Computed values

PBEsol predicts that AlCd2AgSe4 (Amm2) (remark: doubtful: it relaxed to a cell whose proportions differ from the given one's by over 8%) has a volume of 26.5 Å^3/atom.

HSE06 predicts that Zr6Ge2N (P-31m) (+2% biaxial strain in the (11-20) plane) has a volume of 20.7 Å^3/atom.

r2SCAN gives HfZrNi8As4 (Cmmm) (+2% biaxial strain in the (100) plane) a volume of 13.4 Å^3/atom.

rev-vdW-DF2 predicts that VSn2PtS8 (P-3m1) has a volume of 20.6 Å^3/atom.

PBEsol predicts that La3TaS7 (Cmcm) (+2% biaxial strain in the (001) plane) has a volume of 23.5 Å^3/atom.

PET-OMat-S (machine-learned potential) gives Rb4PtAs2 (R-3m) (at 3 GPa) a volume of 35.5 Å^3/atom.

HSE06 predicts that Al2Sc3Y3N8 (R3m) (-0.75% [1-100] uniaxial strain) has a volume of 11.7 Å^3/atom.

r2SCAN gives SnSiC4As8 (P-43m) a volume of 77.2 Å^3/atom.

SevenNet-0 (machine-learned potential) gives BiSc2SbO8 (Cmmm) a volume of 12.8 Å^3/atom.

rVV10 gives C5Br8F4N2O (C2/c) a volume of 19.4 Å^3/atom.

MACE-MPA-0 (machine-learned potential) predicts that Mn5Fe3 (Cmmm) has a volume of 10.8 Å^3/atom.

PBEsol gives PdAg3Co12 (P-6m2) a volume of 11.9 Å^3/atom.

PET-OMat-S+D3(BJ) (machine-learned potential) gives Ga4NP3 (P3m1) (at 12 GPa) a volume of 16.2 Å^3/atom.

HSE06 predicts that Bi4CuAu4 (I-42m) (at 4 GPa) has a volume of 23.1 Å^3/atom.

PET-OMat-S+D3(BJ) (machine-learned potential) predicts that Xe (Fm-3m) (started as fcc) has a volume of 62.7 Å^3/atom.

In experiments on unstrained C12H10CuN12 (P-1), the volume is 10.92 Å³/atom (293 K, diffraction). r2SCAN+D3(BJ) gives C12H10CuN12 (P-1) (biaxially strained by -1.5% in the (001) plane) a volume of 10.2 Å^3/atom.